Computed values

[r²SCAN] orthorhombic ZrMo₂O₈: net magnetization = 0.00 μ_B/atom
[r²SCAN] Ba4Pt3Au (P-3m1): V/N = 31.4 Å³ per atom
[r²SCAN+rVV10] RbI₇ (P2₁/c, no. 14), ISPIN = 1: ρ_calc = 4.54 g/cm³, cohesive energy E_c = 1.78 eV/atom
[our DFT code (PBEsol)] HfO2: monoclinic HfO2 with 1 Al and 1 H added, and 1 Hf and 2 O removed, structure b11b57: E − E_initial = -0.26 eV
[r²SCAN] NaYGa2Br6 (P21/c): E_f = -1.43 eV/atom
[r²SCAN+rVV10] Be₂PoTe (Pmc2₁, no. 26): net magnetization = 0.00 μ_B/atom
[our DFT code (PBE)] copper (111) held at 400 °C under a pressure of 100 Pa: lowest second-layer exchange energy = 0.00 eV, activation barrier for the O + H reaction = 1.13 eV, log10(cleaning time/s) = -2.26
[r²SCAN] LaThAu2 (Amm2): E_f = -0.77 eV/atom
[LDA] KSbF₆ (R-3, no. 148): ρ_calc = 4.23 g/cm³ [observed: KSbF6 (cubic, Ia-3): density = 3.457 g/cm³]
[optB86b-vdW] BiTiO₃Br (C2/m, no. 12): ρ_calc = 6.24 g/cm³, formation energy with respect to competing phases = 41 meV/atom
[our DFT code (PBEsol)] Si: the Si(001) surface with 1 Ge, 1 O, 1 Si and 3 H added, structure e42c2a: E − E_initial = -3.27 eV
[r²SCAN] Ga₉Al₇O₂₄ (P1, no. 1): high-frequency dielectric constant ε_∞ (r2SCAN) = 3.49
[r²SCAN] CeNiGa (Pnma, no. 62) (remark: the magnetic order is undecided): highest magnetic moment on any atom = 0.74 Bohr magnetons, net magnetization = 0.00 T, absolute DOS spin polarization at E_F = 0.0 %, ferromagnetic stabilization energy relative to the lowest competing magnetic order = -3 meV per magnetic atom
[VASP (r²SCAN)] silicon-doped GaAs with a dopant concentration of 1×10¹³ cm⁻³ under an applied strain of −0.31%: dopant ionization energy = 25.7 meV, root-mean-square radius √⟨r²⟩ = 3.82 nm, carrier freeze-out temperature = 33.3 K
[r²SCAN] KLiWO₄ (P6₃, no. 173): V/N = 17.5 Å³ per atom
[r²SCAN] MgSO₄ (R-3c, no. 167): V/N = 12.0 Å³ per atom [observed: MgSO4 (Pnma): volume = 11.30 Å³/atom (4 K, diffraction)]